DFT results

Experiment gives SrO (Fm-3m) a static permittivity of 13. We ran GGA-PBEsol on rock-salt strontium oxide and found that its static dielectric constant is 20.

In experiments on SrCl2 (Fm-3m), the static permittivity is 9.19 (298 K). When cubic strontium chloride is calculated with PBE+D3, the static dielectric constant is 8.

When orthorhombic YFeO3 in Pnma is calculated with revPBE+D3, the static dielectric constant is 47.

Experiment gives KClO4 (Pnma) a static permittivity of 5.9 (295 K, dielectric measurement at 2 MHz). When orthorhombic potassium perchlorate is calculated with r²SCAN, the static dielectric constant is 6.